Crystal & Space group & System & Theory & Remark & Electron affinity (EA) [eV] & measured \\
\hline
ScSbSe2Te & R3m & sheet, 2 layers & DFT (LDA) & doubtful & 5.81 & - \\
In3GaS4 & - & isolated sheet & RPBE & doubtful & 4.30 & - \\
AlGa3N4(010) surface & Cm, monoclinic & slab thickness = 4.7 Å & DFT (PBEsol) & - & 4.12 & - \\
Al2CS(11-20) surface & R3m, rhombohedral & slab thickness = 6.9 Å & DFT (PBEsol) & - & 3.82 & - \\
cubic BaCl2 & Fm-3m & (111) surface, 12.5 Å film & DFT (LDA) & - & 1.97 & - \\
InScN2(010) surface & Cm, monoclinic & slab thickness = 5.3 Å & r2SCAN+D3(BJ)-ATM & - & 3.24 & - \\
Sn3ZnO4 & I4mm, tetragonal & isolated sheet, 2-layer slab & PBE0@PBE & doubtful & 3.00 & - \\
NaInTe2(101) surface & I4/mcm, tetragonal & slab thickness = 8.1 Å & PBE0@PBE & - & 3.32 & - \\
β-NaS & P63/mmc & (11-20) surface, 9.0 Å film & HSE06@PBE & - & 2.32 & - \\
chalcopyrite-type ZnGeP2(110) surface & - & slab thickness = 7.8 Å & HSE03 & - & 4.48 & ZnGeP2 (I-42d): electron affinity = 3.58 eV \\
Mo4Se7S & R3m & sheet, 2 layers & HSE06@PBE & doubtful & 3.47 & - \\
CuSiO3 & Pmma & sheet, 2 layers & PBE+D3(BJ) & not the ground state & 5.68 & - \\
Si-I(110) surface & - & 5.8 Å film with H-terminated surfaces & hybrid DFT (HSE06) & - & 3.10 & - \\
monoclinic GaTe & C2/m, monoclinic & isolated sheet, 1L & PBE+D3 & - & 3.50 & - \\
Pb3Sn2SeTe4(100) surface & I4mm, tetragonal & slab thickness = 4.5 Å & DFT (PBE) & - & 3.64 & - \\
LiGaCl4 & C2/m, monoclinic & isolated sheet, 1L & PBE+D3(BJ) & - & 4.54 & - \\
Te & - & (10-11) thin film, approximately 10 Å thick, with S on the outermost Te sites & DFT (r2SCAN) & - & 5.09 & - \\
Pb2SSe(11-20) surface & R-3m, rhombohedral & slab thickness = 4.2 Å & DFT (PBE) & - & 3.14 & - \\
CaCdF4(100) surface & C2/m, monoclinic & slab thickness = 12.5 Å & DFT (PBEsol) & - & 3.72 & - \\
In4Se3S & Pm, monoclinic & isolated sheet, 1L & HSE06@PBE & doubtful & 4.08 & - \\
AlGaSe2 & - & sheet & DFT (LDA) & doubtful & 3.91 & - \\
MgZnO2 & P4/mmm & (110) surface, 17.0 Å film & r2SCAN+D4 & - & 2.59 & - \\
3C-GaP(110) surface & - & slab thickness = 7.7 Å & DFT (PBEsol) & - & 4.24 & electron affinity = 3.74 eV ((110) face, photoemission ionisation energy less the band gap) \\
HfSeS & - & isolated sheet & DFT (PBE) & - & 5.12 & - \\
B2 CsCl(110) surface & - & slab thickness = 11.5 Å & revTPSS & - & 0.73 & - \\
β-Si3N4(0001) surface & P63/m, hexagonal & slab thickness = 5.9 Å & DFT (LDA) & - & 4.05 & Si3N4 (amorphous): electron affinity = 2.1 eV \\
Ag2Se & Cmcm & (100) surface, 6.9 Å film & DFT (PBEsol) & - & 4.11 & - \\
MoS2 & - & sheet, under +1.5% of biaxial strain in its plane & DFT (PBE) & - & 4.31 & - \\
PdPtTe2S2 & - & isolated sheet & RPBE & - & 3.68 & - \\
Ag2IBr(100) surface & P4/nmm, tetragonal & slab thickness = 4.3 Å & PBE+D3(BJ) & - & 3.65 & - \\
Pb3Cd2S3Te2(11-20) surface & R3m, rhombohedral & slab thickness = 8.4 Å & DFT (PBEsol) & - & 3.81 & - \\
MgCdZn3Se5(11-20) surface & R3m, rhombohedral & slab thickness = 4.1 Å & PBE+D3 & - & 3.24 & - \\